Simulation summary

PBE+D3(BJ) predicts that Mo<sub>2</sub>S<sub>5</sub>Se<sub>3</sub>Ta<sub>2</sub> in Pm (-1% biaxial strain in the (001) plane) (remark: doubtful) has a density of electronic states g(E) within roughly 0.4 eV on either side of the Fermi level of 0.468 states/eV per atom. DFT (PBEsol) predicts that HoOs<sub>2</sub>Sn<sub>2</sub> in I4/mmm has a magnetization M of 0.72 Bohr magnetons per atom. r2SCAN meta-GGA predicts that Bi<sub>2</sub>HfO<sub>6</sub>Pb in Pmm2 has a volume of 17.3 Å³ per atom. HSEsol predicts that strontium titanate in Pm (on the lattice of BaTiO3) has a calculated minimum vertical band gap of 4.034 eV. Measurements on unstrained SrTiO3 (cubic perovskite) find a smallest direct gap of 3.75 eV (298 K, Gamma-Gamma). TPSS gives phosphorus in Cmce (-0.5% biaxial strain in the (010) plane) a density of electronic states g(E) within roughly 0.2 eV on either side of the Fermi level of 0.038 states/eV per atom. DFT (PBEsol) gives Cs2Cu2Cl3Br3 in Cm an enthalpy of formation of -1.11 eV atom⁻¹. r2SCAN meta-GGA predicts that protactinium oxytribromide in C2/m (remark: doubtful: it includes the strain energy of another functional's geometry) has an enthalpy of formation of -2.41 eV atom⁻¹. r2SCAN meta-GGA gives GaIn<sub>2</sub>P<sub>3</sub> in Imm2 (+4.5% shear strain between [010] and [001]) a minimum optical phonon frequency ω<sub>min</sub> at the Γ point (imaginary modes negative) of 70.41 cm⁻¹. DFT (PBE) predicts that HgTe<sub>4</sub>Zn<sub>3</sub> in P6<sub>3</sub>mc has a CBM effective mass of 0.06 m0. DFT (PBEsol) gives CrN in P-6m2 a volume of 7.8 Å³ per atom. When CrN (Fm-3m) is measured, the volume is 8.92 Å³/atom (diffraction). WC gives InN<sub>3</sub>ScY in C2/m (at 12 GPa) a CBM effective mass of 0.38 m0. DFT (PBE) gives Mn<sub>2</sub>STe in P-6m2 a cell parameter a of 3.772 Å, a lattice parameter c of 6.359 Å, a ρ<sub>calc</sub> of 5.712 g/cm^3, an avg. NN distance r<sub>NN</sub> of 2.641 Å, a smallest first-neighbour distance of tellurium of 2.821 Å and a longest Te bond length in the first coordination shell of 2.821 Å. DFT (PBEsol) gives Mo<sub>2</sub>NbV in P2/m (on the lattice of TaNbMo2) an avg. NN distance r<sub>NN</sub> of 2.733 Å and an average V-site bond length (8 nearest neighbors) of 2.760 Å. DFT (PBEsol) predicts that As<sub>3</sub>Ga<sub>3</sub>InSb in Cm has a volume of 25.6 Å³ per atom. HSE06 hybrid DFT predicts that Ba2TiSnO6 in P4/mmm (-0.5% biaxial strain in the (001) plane) has a calculated minimum vertical band gap of 3.453 eV. HSE06 hybrid DFT predicts that Si<sub>7</sub>Sn in Pmm2 (at 2 GPa) (remark: doubtful: the step to a band edge, which was taken from another method's bands, may not hold here) has a calculated minimum vertical band gap of 0.916 eV.